First-principles data

## tetragonal Y₂Sb (P4/nmm)
rMS-RPBEl results
E_form: -0.88 eV per atom

## tetragonal Ni₉ZnSb₂ (I4/mmm), ordering with I4/mmm symmetry, 67% of pairs unlike
r2SCAN results
mass per unit volume: 9.639 g cm⁻³
nearest-neighbor distance averaged over all atoms: 2.546 angstrom
lattice parameter along the a axis: 5.148 angstrom
lattice parameter c: 21.77 angstrom

## hexagonal GdH₃ (P6₃/mmc), biaxial ε∥ = -1%, (0001) plane
PBEsol results
electronic DOS in a window of about ±0.2 eV centered on the Fermi energy: 0.039 states/eV per atom
degree of spin polarisation around EF: 31.09 %
largest local magnetic moment (spin contribution): 6.798 μ_B
strain energy: 1.829 meV per atom
⟨σ∥⟩ (tension positive): -2.712 GPa

## Cu2CoSe3 (Pmmn)
r2SCAN results
electronic DOS in a window of about ±0.4 eV centered on the Fermi energy: 0.561 states/eV per atom

## monoclinic SrAg₂Te₂ (C2/c)
r2SCAN results
electron effective mass m*: 0.23 m_0

## rhombohedral Ba₄O₃ (R3̄m), 1 GPa
PBEsol results
electronic DOS in a window of about ±0.2 eV centered on the Fermi energy: 0.363 states/eV per atom

## orthorhombic BaCr₂O₅ (Pmmn), +4.5% strain applied along the [001] axis
LDA results
magnetization M: 0.00 μB/atom

## orthorhombic Hf₄Fe₃Co (Pmmm)
SevenNet-l3i5 (machine-learned potential) results
bulk elastic modulus: 173 GPa

## trigonal V₂Ta₄C₃N₃ (P3m1)
PET-OMat-S (machine-learned potential) results
arithmetic mean of the Voigt and Reuss shear moduli: 176.3 GPa
isotropic Young's modulus in the Voigt–Reuss–Hill (VRH) scheme: 445.7 GPa
c11: 562.9 GPa
c12: 180.0 GPa
c13: 161.8 GPa
c33: 711.9 GPa

## orthorhombic Eu₂BiSb₂ (Immm)
MACE-MPA-0 (machine-learned potential) results
volume per atom: 32.0 Å3/atom

## kesterite-type Cu₂ZnGeTe₄, 3 GPa
HSE06 results
calculated band gap Eg: 0.61 eV

## tetragonal BaCaMnCoO₅ (I4/mmm), +2% strain along [001], no Poisson relaxation
r2SCAN results
magnetization M: 0.78 μB/atom

## trigonal CaAg₂Se₂ (P3̄m1)
PBEsol+D3(BJ) results
calculated direct band gap: 0.429 eV

## orthorhombic InVO₄ (Cmcm), biaxial ε∥ = +3%, (001) plane
AM05 results
remark: doubtful
electron effective mass m*: 1.93 m_0

## orthorhombic benzene (C₆H₆), biaxial ε∥ = +2.25%, (010) plane
HSE06+D3(BJ) results
volume per atom: 9.7 Å3/atom
experiment: unstrained C6H6 (Pbca): volume = 10.30 Å³/atom (150 K, diffraction)

## HfTaTi2O8 (C2/m)
PBEsol results
E_form: -3.17 eV per atom

## trigonal ordered SnS₀.₂₅Se₁.₅Te₀.₂₅ (P3m1), +3% strain applied along the [112̄0] axis
HSE06+D3(BJ) results
calculated band gap Eg: 0.00 eV

## tetragonal Ba₂Pd₄AuSb₃ (P4̄m2)
r2SCAN results
E_form: -0.81 eV per atom

## cubic Ti₃Sn (Pm3̄m), biaxial ε∥ = -1.2%, (110) plane
r2SCAN+SOC results
calculated band gap Eg: 0.00 eV

## ZrAu6Al (P4/mmm)
EAM (force field) results
remark: doubtful: it relaxed to a cell whose proportions differ from the given one's by over 8%
volume per atom: 18.2 Å3/atom

## orthorhombic ordered Sn₀.₂₅Ge₀.₇₅Se₀.₇₅Te₀.₂₅ (Amm2), biaxial ε∥ = +2%, (100) plane
LDA results
reflectance R at λ = 589 nm: 71.16 %
n at 589 nm: 4.108
589 nm extinction coefficient: 5.557
n at 193 nm: 1.174
193 nm extinction coefficient: 2.039

## tetragonal BaAg₂PbSi (I4mm)
PBEsol results
electronic DOS in a window of about ±0.2 eV centered on the Fermi energy: 0.376 states/eV per atom

## PdSn3 (Cmce), -0.5% biaxial strain in the (001) plane
PBEsol results
calculated band gap Eg: 0.00 eV

## monoclinic Nb₃VN₅ (Cm)
r2SCAN results
electronic DOS in a window of about ±0.2 eV centered on the Fermi energy: 0.299 states/eV per atom

## tetragonal MoPt₂Cu (I4/mmm)
PBEsol results
E_form: -0.19 eV per atom

## rhombohedral Sr₂PtLi (R3m), using the Sr₂PtZn cell parameters
r2SCAN results
electronic DOS in a window of about ±0.2 eV centered on the Fermi energy: 0.631 states/eV per atom

## rhombohedral Cu₃AuSn₆ (R3̄m), -2% strain applied along the [0001] axis
PET-MAD-S 1.6 (machine-learned potential) results
strain energy: 1.888 meV per atom
uniaxial stress σ (positive in tension): -1.337 GPa

## tetragonal Sc₂AgGa₂ (P4/mbm)
r2SCAN results
lattice parameter along the a axis: 6.766 angstrom
lattice parameter c: 4.118 angstrom
mass per unit volume: 5.940 g cm⁻³
nearest-neighbor distance averaged over all atoms: 2.669 angstrom

## tetragonal TiPt₂Al (P4/mmm), biaxial ε∥ = -3%, (001) plane
PBEsol results
volume per atom: 14.2 Å3/atom

## orthorhombic Co₈InSiAl₆ (Fmmm), ferromagnetic (010) planes stacked antiferromagnetically
PBEsol results
remark: doubtful
magnetization M: 0.00 μB/atom

## PdAuCu3 (C2/c), +1.5% shear strain between [010] and [100]
HSE06 results
electronic DOS in a window of about ±0.2 eV centered on the Fermi energy: 0.226 states/eV per atom

## HP3-SiS₂, [110], [001] shear strain component = +3.6%
r2SCAN+D3(BJ)-ATM results
strain energy: 3.541 meV per atom
shear stress: 1.451 GPa